Calculated properties

Within HSE06+D3(BJ), a (11-20)-oriented Al3PAsSb surface in P3m1, trigonal (6.2 Å film) is found to have an EA of 4.85 eV.
Within r²SCAN+D3(BJ), a two-dimensional (2D) nanosheet of InGaS2 in P63mc, hexagonal (2 layers) (remark: doubtful) is found to have a harmonic mean of the directional hole effective masses of 4.108 mₑ.
Within DFT-PBEsol, Co3GaSnS2 in R-3m, rhombohedral is found to have a length of lattice vector a of 5.198 Å and a c of 12.76 Å.
TaNbN2 in C2, monoclinic was studied in DFT-PBE, where its formation energy equals -1.18 eV atom⁻¹.
SnGe2Si5 in Cm was studied in DFT-r2SCAN, where its length of lattice vector a equals 13.21 Å, its length of lattice vector b equals 3.980 Å, its c equals 6.912 Å, its density equals 3.751 g/cm3, its ⟨d_NN⟩ equals 2.399 Å and its interaxial angle β in the conventional cell equals 99.91 °.
TiIrO4 in P21/c, monoclinic was studied in DFT-PBEsol, where its smallest interatomic separation equals 1.976 Å.
CdO in Fm-3m was studied in DFT-r2SCAN, where its length of lattice vector a equals 4.706 Å, its density equals 8.184 g/cm3, its ⟨d_NN⟩ equals 2.353 Å and its mean interatomic distance between cadmium and its 6 nearest neighbouring atoms equals 2.353 Å. In the lab, it shows a = 4.695 Å (cubic) and a density of 8.15 g/cm³ (rock-salt).
A sheet of Bi2S3 in R-3m (1 layer) was studied in HSE03, where its IP equals 6.77 eV.
Na2TaNbO6 in R3m, rhombohedral was studied in optB86b-vdW (remark: doubtful), where its harmonic mean of the directional hole effective masses equals 1.659 mₑ.
A lead-on-strontium substitution in cubic SrTiO3 in Pm-3m, cubic (1 in 8) was studied in AM05, where its computed largest gap near E_F equals 1.774 eV and its computed energy gap between occupied and unoccupied states equals 1.774 eV. When undoped SrTiO3 (cubic perovskite, Pm-3m) is measured, the band gap is 3.2 eV.
A lead-on-aluminum substitution in In2AlGaP2As2 in Fmm2, orthorhombic (1 in 4) was studied in r²SCAN+rVV10 (remark: doubtful: it includes the strain energy of another functional's geometry), where its substitutional energy equals 2.20 eV.
In3P2As in I-4m2, tetragonal was studied in SevenNet-l3i5 (machine-learned potential), where its formation energy equals -0.23 eV atom⁻¹.
Within DFT-HSE06, a (0001)-oriented beta-Si3N4 surface (4.4 Å film) is found to have an EA of 4.08 eV. Experimentally, Si3N4 (amorphous) has an electron affinity of 2 eV.
PdCoNi in P3m1, trigonal was studied in DFT (LDA), where its net magnetic moment μ equals 0.91 μB per atom.
Within DFT-r2SCAN, a two-dimensional (2D) nanosheet of 2H-NbS2 (1 layer) (remark: doubtful: it includes the strain energy of another functional's geometry) is found to have a formation energy of -1.19 eV atom⁻¹.
Within DFT-r2SCAN, a neutral indium monovacancy (site 1 of 3) in In3GaAl2Sb6 in P3m1, trigonal (36-atom cell) is found to have a mean outward displacement of first-shell atoms from the defect site of -0.430 Å and a largest displacement of a host atom of 0.455 Å.
Nb3WO8 in C2/m, monoclinic was studied in DFT-PBE, where its density of electronic states g(E) within roughly 0.4 eV on either side of the Fermi level equals 0.447 states/eV per atom.
A neutral magnesium-on-zinc antisite defect in MgZnSe2 in R-3m, rhombohedral (28-atom cell) was studied in DFT-r2SCAN, where its mean outward displacement of first-shell atoms from the defect site equals 0.037 Å and its largest displacement of a host atom equals 0.038 Å.
A neutral Zn-on-Sn antisite in Cu2ZnSnS4 in I-4 (32-atom cell) was studied in DFT-PBE (remark: doubtful), where its net spin magnetization integrated over the cell equals 0.338 μB and its maximum local spin moment equals 0.029 μB.
Within SevenNet-0+D3(BJ) (machine-learned potential), a neutral oxygen monovacancy (next to 1 P) in Li2TaPO6 in R3, rhombohedral (40-atom cell, from the pure elements) is found to have an energy of formation of 5.45 eV.
Within DFT-PBEsol, the (11-20) surface of CaAlAs in P3m1 (4.0 Å film) is found to have an EA of 3.17 eV.
A two-dimensional (2D) nanosheet of 1T-HfS2 (2 layers) was studied in r²SCAN+D3(BJ), where its ⟨d_NN⟩ equals 2.536 Å, its out-of-plane distance between the outermost atoms equals 8.766 Å and its average layer spacing d_avg equals 5.898 Å.
a (1 1 0)-oriented NiMg surface in Pm-3m, cubic (12.8 Å film) was studied in DFT-PBEsol, where its WF equals 3.97 eV.
Cs2PtC2 in P-3m1, trigonal was studied in DFT-PBE, where its computed largest gap near E_F equals 1.147 eV and its computed energy gap between occupied and unoccupied states equals 1.147 eV.
Within DFT-PBEsol, a neutral Br interstitial in ScV2N2Br in P-6m2 (24-atom cell, from the pure elements) (remark: doubtful: a reported test of magnetic order or of stability may not show what is said of it) is found to have an energy of formation of 1.01 eV.
A germanium-on-indium substitution in CsRbLiInCl6 in F-43m, cubic (1 in 4) was studied in DFT-PBE, where its maximum local spin moment equals 0.327 μB.
A tungsten-on-hafnium substitution in HfZr2CN2 in I4mm, tetragonal (1 in 5) was studied in DFT-PBE, where its density of electronic states g(E) within roughly 0.4 eV on either side of the Fermi level equals 0.253 states/eV per atom.
Ti2PtNiSi2 in Pmn21, orthorhombic was studied in DFT-r2SCAN, where its density of electronic states g(E) within roughly 0.4 eV on either side of the Fermi level equals 0.425 states/eV per atom.
a (11-20)-oriented GeSiC surface in P3m1, trigonal (6.6 Å film) was studied in DFT-PBE, where its WF equals 4.27 eV.
In5AlN4As2 in Cm was studied in DFT-PBE, where its density of electronic states g(E) within roughly 0.4 eV on either side of the Fermi level equals 0.096 states/eV per atom.
Within PET-MAD-S 1.6 (machine-learned potential), a (0 1 0)-oriented GaAl3PSb3 surface in Cm, monoclinic (4.2 Å film) is found to have a surface energy per unit area of 0.54 J m⁻².
Within DFT-PBEsol, orthorhombic ZnGeN2 in Pna21, orthorhombic is found to have a length of lattice vector a of 5.459 Å, a length of lattice vector b of 6.420 Å, a c of 5.197 Å, a density of 6.054 g/cm3, a ⟨d_NN⟩ of 1.906 Å and a smallest interatomic separation of 1.867 Å. As measured, it has a = 5.467, b = 6.446, c = 5.191 Å (powder XRD, on the paper's own axes).